First-principles data

Compound, Symmetry, Case, expt., Theory, Result
trigonal Al3P2As, P3m1, +0.8% biaxial strain in the (0001) plane, -, PBE, a-axis length 3.977 Å; lattice constant c 9.627 Å; theoretical density 2.743 g/cm^3; mean NN distance 2.403 Å; shortest center-to-vertex distance in the As coordination polyhedron 2.454 Å; largest As–ligand distance in the first coordination shell 2.477 Å
ZrO2, Pca21, -1.5% biaxial strain in the (001) plane, "ZrO2 (Pca21): a = 5.26, b = 5.068, c = 5.077 Å (diffraction, on the paper's own axes); unstrained ZrO2 (monoclinic, P21/c): density = 5.7 g/cm³ (given as specific gravity)", PBEsol, a-axis length 5.179 Å; b lattice parameter 4.978 Å; lattice constant c 5.127 Å; theoretical density 6.192 g/cm^3; mean NN distance 2.056 Å; shortest center-to-vertex distance in the Zr coordination polyhedron 2.024 Å
SnBiInTe4, -, 2D sheet, -, PBE, a-axis length 4.401 Å; mean NN distance 3.062 Å; vertical height h between the lowest and highest atoms 10.97 Å; shortest center-to-vertex distance in the In coordination polyhedron 2.917 Å; largest In–ligand distance in the first coordination shell 3.225 Å
Ge4P2BrCl, -, "2D sheet, +3% uniaxial strain in its plane, at right angles to a shortest lattice vector", -, PBEsol, a-axis length 3.687 Å; b lattice parameter 4.561 Å; mean NN distance 2.462 Å; vertical height h between the lowest and highest atoms 8.279 Å; shortest center-to-vertex distance in the P coordination polyhedron 2.399 Å; largest P–ligand distance in the first coordination shell 2.467 Å
hexagonal HfZrN2, P-6m2, +1.2% uniaxial strain along [0001], -, PBE, a-axis length 3.165 Å; lattice constant c 5.536 Å; theoretical density 10.30 g/cm^3; mean NN distance 2.285 Å; shortest center-to-vertex distance in the N coordination polyhedron 2.278 Å; largest N–ligand distance in the first coordination shell 2.306 Å
cubic Ba2ZrPbO6, Fm-3m, -0.75% biaxial strain in the (111) plane, -, r2SCAN, a-axis length 8.463 Å; theoretical density 7.332 g/cm^3; mean NN distance 2.266 Å; shortest center-to-vertex distance in the Ba coordination polyhedron 2.979 Å; largest Ba–ligand distance in the first coordination shell 3.009 Å; strain perpendicular to the (111) plane 0.576 %
monoclinic AgAu3Cu2Sn2, Pm, -1.5% biaxial strain in the (001) plane, -, PBE, a-axis length 5.426 Å; b lattice parameter 4.190 Å; lattice constant c 6.666 Å; theoretical density 11.87 g/cm^3; mean NN distance 2.704 Å; shortest center-to-vertex distance in the Ag coordination polyhedron 2.697 Å
RuPdNi2Ge4, Pm, -, -, r2SCAN, a-axis length 5.651 Å; b lattice parameter 3.263 Å; lattice constant c 6.258 Å; theoretical density 8.858 g/cm^3; mean NN distance 2.405 Å; angle between the a and c axes of the conventional cell 90.19 deg